Simulation summary

infinite-layer barium cuprate, nitrogen incorporated on the oxygen sublattice, 1 of 16 replaced by PBEsol -> substitution energy 4.29 eV
Hf2TiPt2Ni2As4 [Pm], Co substituting for Ni (9-fold site), 1 in 6 by HSE06 -> substitution energy 0.81 eV
bcc vanadium metal by PBEsol -> volume 12.9 Å³ per atom [experimental value: volume 13.86 Å³/atom (diffraction)]
Na3SmBr6 [R-3] by PBEsol -> density of states within about 0.4 eV of the Fermi level 0.640 states/eV per atom, spin polarisation near the Fermi level 98.49 %, largest spin moment on one atom 5.205 μB
Ta3Ru4Al [R-3m], (11-20) surface, 8.7 Å film by PBEsol -> work function 4.71 eV
CuScS2 [P3m1, No. 156] by HSE06 -> elastic constant C44 27.86 GPa, Poisson's ratio (Hill average) 0.304, longitudinal speed of sound in a polycrystal 5.855 km/s, transverse speed of sound in a polycrystal 3.107 km/s, elastic Debye temperature 391.5 K
LiBiF4 [I41/a], (101) surface, 4.8 Å film by LDA (remark: doubtful: it includes the strain energy of another functional's geometry) -> surface energy 0.99 J/m²
In2CuCo [P6/mmm, No. 191], cadmium incorporated on the indium sublattice (next to 6 Cu), 1 of 18 replaced by r²SCAN+rVV10 -> substitution energy 0.19 eV
MgRuAs [Pnma], neutral As vacancy, 24-atom cell, from the pure elements by PBEsol -> defect formation energy 2.94 eV
ZnAgPdBa [R3m, No. 160] by MACE-MPA-0 (machine-learned potential) -> lowest optical phonon at the zone centre (negative if imaginary) 47.12 cm⁻¹
CdO [R3m], N substituting for O (site 1 of 3), 1 in 12 by CAM-B3LYP (remark: doubtful: the moment doesn't fit the electron count, so bands are partly filled on this k-mesh) -> theoretical widest gap near the Fermi level 0.326 eV, theoretical gap between filled and empty levels 0.000 eV, net spin moment of the cell 1.25 μB, largest spin moment on one atom 0.693 μB [experimental value: undoped CdO (Fm-3m): optical gap 2.5 eV (direct)]
SnPbSTe [P21/m, No. 11] by PET-OMAD-S (machine-learned potential) (remark: without LO-TO splitting) -> top optical phonon 160 cm⁻¹
LuCsTe2 (11-20) [P63/mmc, No. 194], 6.6-Å-thick slab by HSE06 -> theoretical band gap 1.95 eV
Pt7ZrSi2 (100) [I4/mmm, No. 139], 4.0-Å-thick slab by HSE06 -> theoretical band gap 0.00 eV
GaAlHgTe2Se2 [P1, No. 1] by PBEsol -> longitudinal speed of sound in a polycrystal 3.092 km/s, transverse speed of sound in a polycrystal 1.747 km/s, elastic Debye temperature 189.3 K
PdPtTe3Se, neutral selenium vacancy defect in a sheet, 24-site supercell by vdW-DF-C09 -> density of states within about 0.4 eV of the Fermi level 0.456 states/eV per atom
AlSb [F-43m] by DD-RSH-CAM -> theoretical widest gap near the Fermi level 1.787 eV, theoretical gap between filled and empty levels 1.787 eV [experimental value: band gap 1.63 eV (300 K, bulk)]
GaIn6Te4Se3 [Cm, No. 8], neutral selenium on the tellurium site (site 2 of 4), 42-atom supercell, referenced to the pure elements by SevenNet-0 (machine-learned potential) -> defect formation energy -0.28 eV
ordered PdIn0.75Al0.25 (110) [P4/mmm, No. 123], 4.4-Å-thick slab by HSE06 -> theoretical band gap 0.00 eV
Pd9Ca2Sb4 [P-3m1, No. 164], yttrium incorporated on the calcium sublattice, 25% Y doping by PBEsol -> density of states within about 0.4 eV of the Fermi level 0.489 states/eV per atom
PtAu3 [Pmm2], neutral C interstitial, 32-atom cell by r2SCAN -> largest shift of a host atom 0.164 Å
Al4Ni5Zr [P4/mmm, No. 123], neutral zirconium vacancy defect, 40-atom supercell, referenced to the pure elements by HSE06 (remark: doubtful: it includes the strain energy of another functional's geometry) -> defect formation energy 2.09 eV
Ru2ZrSc [Fm-3m, No. 225] by PBEsol -> energy of formation -0.63 eV per atom
Ti2HfTe3 [P-62c, No. 190] by PET-OMat-S (machine-learned potential) -> transverse speed of sound in a polycrystal 2.729 km/s, elastic Debye temperature 319.8 K
AlGaBAs3 (010) [Cm, No. 8], 7.5-Å-thick slab by r2SCAN -> theoretical smallest direct gap 0.903 eV
In3AgAs2S2 [P-4m2, No. 115] by r2SCAN -> lattice constant a 4.224 Å, lattice constant c 11.90 Å
BaCaZn, (110) film, about 11 Å thick, with Eu for the outermost Ba by HSE06 -> work function 2.87 eV
TaSr5Sb3O15 [P3m1, No. 156] by r2SCAN (remark: doubtful: the cell and its end members may not have kept one structure) -> energy of mixing from Sr5Ta4O15 and Sr5Sb4O15 in the P-3m1 structure -4.697 meV/atom
TaIrSi [Pnma], (001) surface, 10.9 Å film by LDA -> density of states within about 0.2 eV of the Fermi level 0.666 states/eV per atom
RhCo3Ni2 [P3m1], (11-20) surface, 5.1 Å film by vdW-DF-C09 -> theoretical band gap 0.00 eV
alpha-MoB2 [P6/mmm], Zr substituting for Mo, 1 in 18 by r²SCAN+D3(BJ)+SOC -> substitution energy -2.25 eV
α-tellurium(IV) oxide [P41212, No. 92], phosphorus incorporated on the oxygen sublattice, 6.25% P doping by DSH (remark: doubtful) -> theoretical widest gap near the Fermi level 1.529 eV [experimental value: undoped TeO2 (α, P41212): optical gap 3.75 eV]